DFT results

[r²SCAN] Mn2Ir5Rh5 (space group Pmmm), 1 + 1 superlattice (remark: doubtful: it includes the strain energy of another functional's geometry): formation energy = -0.15 eV atom⁻¹
[GGA-PBEsol] LaNi2In (space group Pmma): formation energy = -0.43 eV atom⁻¹
[r²SCAN] MgCdY6Al4 (space group P4/mmm), 2 + 2 superlattice: formation energy = -0.41 eV atom⁻¹
[PET-OMat-S (machine-learned potential)] SrEu2Bi2 (space group P-3m1): formation energy = -0.84 eV atom⁻¹
[HSE06] dizirconium silicide (Zr2Si) (space group I4/mcm): formation energy = -0.88 eV atom⁻¹ [expt.: formation enthalpy -210 kJ/mol (298 K)]
[MACE-MPA-0 (machine-learned potential)] CrMoAs4 (space group P-6m2), 1 + 1 superlattice (remark: doubtful: it relaxed to a cell whose proportions differ from the given one's by over 8%): formation energy = -0.08 eV atom⁻¹
[LDA] Pt4CoNi (space group P4/nmm), 2 + 2 superlattice: formation energy = -0.07 eV atom⁻¹
[HSE06] Heusler MnCo2Si (space group Fm-3m) (remark: doubtful: it includes the strain energy of another functional's geometry): formation energy = -0.41 eV atom⁻¹ [expt.: formation enthalpy -169.6 kJ/mol (powder, 298 K, high-temperature direct synthesis calorimetry)]
[r²SCAN] MoWCo8Pt2 (space group P-4m2), 1 + 1 superlattice (remark: doubtful): formation energy = -0.02 eV atom⁻¹
[MS0] LiPdAu (space group Imma), 1 + 1 superlattice: formation energy = -0.37 eV atom⁻¹
[r²SCAN] CsRbC2N2 (space group Pm), 1 + 1 superlattice: formation energy = -0.42 eV atom⁻¹
[MACE-MPA-0 (machine-learned potential)] Fe3Pd4Ni (space group I4/mmm): formation energy = -0.06 eV atom⁻¹